Q: What does DFT-HSE06 give for SrNiH$_{6}$ (R-3m, no. 166)?
A: The lowest photon energy hν with α ≥ 10 μm⁻¹ is 3.714 eV, the refractive index n (λ = 589 nm) is 2.217, the extinction coefficient κ (λ = 589 nm) is 0.000, the refractive index n (λ = 193 nm) is 1.648 and the extinction coefficient κ (λ = 193 nm) is 1.136.

Task: estimate the DFT (LDA) result for manganese diselenide (R-3m, no. 166) (on the lattice of MnS2).
Answer: density of states N(E) averaged over approximately E$_{F}$ ± 0.2 eV 0.653 states/eV per atom, spin polarisation in the vicinity of the Fermi level -33.86 % and largest local magnetic moment (spin contribution) 2.368 μB
Experiment gives unstrained MnSe2 (pyrite, Pa-3) an ordered moment of 5 μB (for Mn).

Task: estimate the DFT-PBEsol result for chromium monocarbide (Cmcm, no. 63).
Answer: mass per unit volume 6.748 g/cm³, average nearest-neighbor distance ⟨d$_{NN}$⟩ 1.975 Å, unit cell dimension a 2.609 Å, b-axis length 7.060 Å, cell length c 3.420 Å and mean C-site bond distance (CN = 2) 2.002 Å

Q: What does rev-vdW-DF2 give for C$_{5}$N$_{4}$ (R3c, no. 161) (+6.75% shear strain between [1-100] and [11-20])?
A: The strain energy per atom is 1.828 meV atom⁻¹ and the τ is 0.600 GPa.

Task: estimate the DD-RSH-CAM result for phosphonium bromide (P4/nmm, no. 129).
Answer: computed VBM–CBM gap 6.4 eV

Q: What does DFT-PBEsol give for LaAu$_{4}$Zn$_{3}$ (P4/mmm, no. 123)?
A: The bulk modulus B is 95 GPa.

Task: estimate the MACE-MPA-0 (machine-learned potential) result for CdGa$_{2}$SiO$_{6}$ (R3, no. 146).
Answer: average volume per atom 10 Å^3/atom

Task: estimate the DFT-PBEsol result for Ti3Co3GeSi2 (P-6) (-1.5% uniaxial strain along [0001]).
Answer: average volume per atom 13 Å^3/atom

Q: What does DFT-r2SCAN give for Ru4Rh3Co (Pm) (-0.8% biaxial strain in the (001) plane)?
A: The net spin moment is 0.3 μ_B/atom.

Task: estimate the BEEF-vdW result for Mg$_{2}$LuSbO$_{6}$ (R3, no. 146).
Answer: c$_{13}$ 81.90 GPa, c$_{33}$ 228.0 GPa, c$_{44}$ 85.41 GPa, Poisson's ratio (Hill) 0.258, longitudinal acoustic velocity (polycrystalline average) 6.400 km s⁻¹ and v$_{t}$ (polycrystal) 3.654 km s⁻¹

Task: estimate the PET-OMat-S (machine-learned potential) result for Hf3TiPt6 (Amm2) (+1% biaxial strain in the (001) plane).
Answer: strain energy per atom 3.493 meV atom⁻¹ and mean in-plane stress σ$_{∥}$ (positive = tensile) 3.171 GPa

Q: What does LAK give for defect pyrochlore potassium tantalum oxide?
A: The computed E$_{g}$^dir is 3.889 eV.
As measured, KTaO3 (Pm-3m) has a smallest direct gap of 4.35 eV (single crystal, spectroscopic ellipsometry).

Task: estimate the DFT-PBEsol result for BaTl$_{2}$O$_{4}$ (Cmcm, no. 63) (+0.5% uniaxial strain along [001]).
Answer: average volume per atom 16 Å^3/atom

Task: estimate the DFT-PBEsol result for Pt3Al (I4/mmm).
Answer: density of states N(E) averaged over approximately E$_{F}$ ± 0.2 eV 0.953 states/eV per atom and mean carrier speed at the Fermi energy 3.027 10⁵ m/s

Q: What does r2SCAN-L give for CsCl-type cobalt monosilicide (Pm-3m, no. 221) (-1.5% biaxial strain in the (001) plane)?
A: The net spin moment is 0.3 μ_B/atom.

Q: What does SCAN give for Mg$_{3}$La$_{4}$Ag (P4/mmm, no. 123)?
A: The density of states N(E) averaged over approximately E$_{F}$ ± 0.2 eV is 0.907 states/eV per atom.